- D022 TaAl3, fixed TaGa3 cell: TPSS DOS within ~0.2 eV of EF 0.158 states/eV per atom, average vF 3.634 10⁵ m/s
- SC16 GaAs (space group Pa-3): PBEsol+D3(BJ) volume 20 Å3/atom [experiment: GaAs (F-43m): volume 22.59 Å³/atom (diffraction)]
- PbSiGe2 (space group P-4m2): PET-OMat-S (machine-learned potential) volume 27 Å3/atom
- NaSr2SiI (space group P4mm), +2.25% [100]/[001] shear strain: PET-MAD-S 1.6 (machine-learned potential) E(ε) − E(0) 0.203 meV per atom, τ 0.080 GPa
- HfNbO4 (space group P-4m2), +1% biaxial strain in the (001) plane: DFT (PBE) volume 11 Å3/atom
- LiPtF6 (space group R-3), -0.75% biaxial strain in the (0001) plane: DFT (PBEsol) volume 12 Å3/atom
- RuGa (space group Pnma), fixed AuGa cell: DFT (PBE) DOS within ~0.2 eV of EF 1.465 states/eV per atom
- hexagonal TiB2: DFT (PBE) DOS within ~0.2 eV of EF 0.130 states/eV per atom
- Li2Mg2NP (space group R3m): SevenNet-0 (machine-learned potential) elastic modulus C44 59.18 GPa
- MgO (space group R-3m), under biaxial strain of +1% in the (0001) plane: DFT (PBEsol) (remark: doubtful) orientationally averaged effective hole mass (harmonic average) 1.296 m_e
- Ti4Si3Ge (space group P2/m), +1% biaxial strain in the (100) plane: r2SCAN meta-GGA calculated band gap 0.0 eV
- ZrSnH2 (space group Pmm2): DFT (PBE) density 5.760 g cm⁻³, average nearest-neighbor distance 2.016 angstrom, length of lattice vector a 3.321 angstrom, unit-cell parameter b 3.364 angstrom, c-axis lattice parameter 16.41 angstrom, mean distance d_avg of the 4 nearest atoms from the Sn site 2.371 angstrom